First-principles data

compound & symmetry & case & measured & theory & remark & result \\
\hline
AgAlTeS & Cc & holes & - & HSE06 + spin-orbit coupling & - & Seebeck coefficient at 300 K (doping 1e+18 per cm³) 498 μV/K; Seebeck coefficient at 300 K (doping 1e+19 per cm³) 311 μV/K; Seebeck coefficient at 300 K (doping 1e+20 per cm³) 183 μV/K; Seebeck coefficient at 300 K (doping 1e+21 per cm³) 96 μV/K \\
half-Heusler HfRhBi & - & - & - & HSE06 + spin-orbit coupling & - & undoped conductivity over relaxation time (600 K) 0.0023 ×10¹⁸ per Ω m s; undoped conductivity over relaxation time (900 K) 0.051 ×10¹⁸ per Ω m s \\
linarite (PbCu(SO₄)(OH)₂) & - & - & - & r2SCAN+rVV10 & - & vibrational free energy (50 K) 120 meV/atom; vibrational free energy (100 K) 118 meV/atom; vibrational free energy (200 K) 108 meV/atom; vibrational free energy (298 K) 91 meV/atom; vibrational free energy (600 K) 11 meV/atom; vibrational free energy (1000 K) -143 meV/atom \\
rutile-type nickel difluoride & - & - & volume 11.11 Å³/atom (diffraction) & r2SCAN+U & - & volume 11 Å³ per atom \\
Cs₂AgTaS₄ & Fddd & holes & - & HSE06 + spin-orbit coupling & - & Seebeck coefficient at 300 K (doping 1e+18 per cm³) 683 μV/K; Seebeck coefficient at 300 K (doping 1e+19 per cm³) 485 μV/K; Seebeck coefficient at 300 K (doping 1e+20 per cm³) 289 μV/K; Seebeck coefficient at 300 K (doping 1e+21 per cm³) 101 μV/K \\
indium manganite & P6₃cm & at T = 300 K & - & r2SCAN+U & - & frequency below which heat is carried (50%) 63 cm-1; frequency below which heat is carried (90%) 178 cm-1 \\
Ba₄BiInO₈ & Cmmm & holes & - & r2SCAN + spin-orbit coupling & - & Seebeck coefficient at 900 K (doping 1e+18 per cm³) 800 μV/K; Seebeck coefficient at 900 K (doping 1e+19 per cm³) 602 μV/K; Seebeck coefficient at 900 K (doping 1e+20 per cm³) 404 μV/K; Seebeck coefficient at 900 K (doping 1e+21 per cm³) 212 μV/K \\
CuRhSnS₄ & Imma & - & - & r2SCAN & - & highest polar longitudinal frequency 386 cm-1 \\
Ga₇AlAs₈ & F4̄3m & - & - & r2SCAN & signs depend on the cell's orientation & ions' part of the Pockels coefficient (r41) -0.93 pm/V \\
K₂BeO₂ & P2₁/c & - & - & r2SCAN & - & nearest neighbours (Be–O) 1.49 Å; nearest neighbours (K–O) 2.65 Å \\
monoclinic Pt₃Si & - & at T = 600 K & - & r2SCAN & - & median free path (heat carriers) 4.1 nm; median speed (heat carriers) 1.6 km/s; median lifetime (heat carriers) 2.5 ps \\
BiSbSe3 & Pnma & at 300 K & - & r2SCAN+rVV10 & - & median free path (heat carriers) 20 nm; median speed (heat carriers) 1.4 km/s; median lifetime (heat carriers) 13 ps \\
Cu₂CdSiSeS₃ & Cm & - & - & r2SCAN & - & highest mode slope 8.0 cm-1/GPa; highest mode Gruneisen parameter 1.25; least Gruneisen parameter of modes from 50 cm-1 -1.9; bulk modulus 77 GPa \\
Sr2RhIrO8 & P-1 & - & - & r2SCAN & - & rms displacement along one axis at 0 K (Sr) 0.041 Å; rms displacement along one axis at 0 K (Rh) 0.032 Å; rms displacement along one axis at 0 K (Ir) 0.028 Å; rms displacement along one axis at 0 K (O) 0.059 Å \\
ZnBeS₂ & Pmn2₁ & - & - & r2SCAN & - & electron Frohlich coupling 0.702; electron polaron binding 39 meV; electron polaron mass 0.46 m_e; mean longitudinal polar phonon 54 meV \\
Ba₂Sn & Pnma & - & - & r2SCAN & - & rms displacement along one axis at 298 K (Ba) 0.150 Å; rms displacement along one axis at 298 K (Sn) 0.140 Å \\
HfTiO4 & P21212 & - & - & r2SCAN & - & strongest Raman line 409 cm-1; strongest Raman line percent of area 13; strongest Raman line efficiency 300 ×10⁻⁹ per cm per sr; total Raman efficiency 2400 ×10⁻⁹ per cm per sr; mean electronic permittivity 5.52 \\
CdAlAsSe & R3m & - & - & r2SCAN+rVV10 & - & highest mode slope 5.7 cm-1/GPa; highest mode Gruneisen parameter 1.06; least Gruneisen parameter of modes from 50 cm-1 -2.2; bulk modulus 65 GPa \\
SrZr(AsO4)2 & C2/m & holes & - & HSE06 + spin-orbit coupling & - & Seebeck coefficient at 900 K (doping 1e+18 per cm³) 824 μV/K; Seebeck coefficient at 900 K (doping 1e+19 per cm³) 625 μV/K; Seebeck coefficient at 900 K (doping 1e+20 per cm³) 426 μV/K; Seebeck coefficient at 900 K (doping 1e+21 per cm³) 226 μV/K \\
Y6MoO12 & R-3 & at 600 K & - & r2SCAN & - & lattice thermal conductivity 2.2 W/(m K); isotopically pure lattice thermal conductivity 2.2 W/(m K); lattice thermal conductivity in 100 nm grains 1.9 W/(m K); lattice thermal diffusivity 0.75 mm²/s; isochoric heat capacity 2.88 MJ/(m³ K); heat capacity weighted anharmonic linewidth percent of frequency 6.5 \\
spinel magnesium cobaltite & - & - & - & r2SCAN+U & - & highest polar longitudinal frequency 748 cm-1 \\
LiRaYS₃ & Cmcm & - & - & r2SCAN & - & rms displacement at 298 K (Li, a) 0.109 Å; rms displacement at 298 K (Li, b) 0.123 Å; rms displacement at 298 K (Li, c) 0.110 Å; rms displacement at 298 K (Ra, a) 0.090 Å; rms displacement at 298 K (Ra, b) 0.098 Å; rms displacement at 298 K (Ra, c) 0.131 Å \\
FeTeS & Pmn21 & - & - & r2SCAN & - & rms displacement at 298 K (S, a) 0.069 Å; rms displacement at 298 K (S, b) 0.061 Å; rms displacement at 298 K (S, c) 0.064 Å \\
spinel HgAl₂S₄ & - & at T = 300 K & - & r2SCAN & - & lattice thermal conductivity 3.6 W/(m K); isotopically pure lattice thermal conductivity 3.6 W/(m K); lattice thermal conductivity in 100 nm grains 2.7 W/(m K); lattice thermal diffusivity 1.9 mm²/s; isochoric heat capacity 1.86 MJ/(m³ K); heat capacity weighted anharmonic linewidth percent of frequency 2.3 \\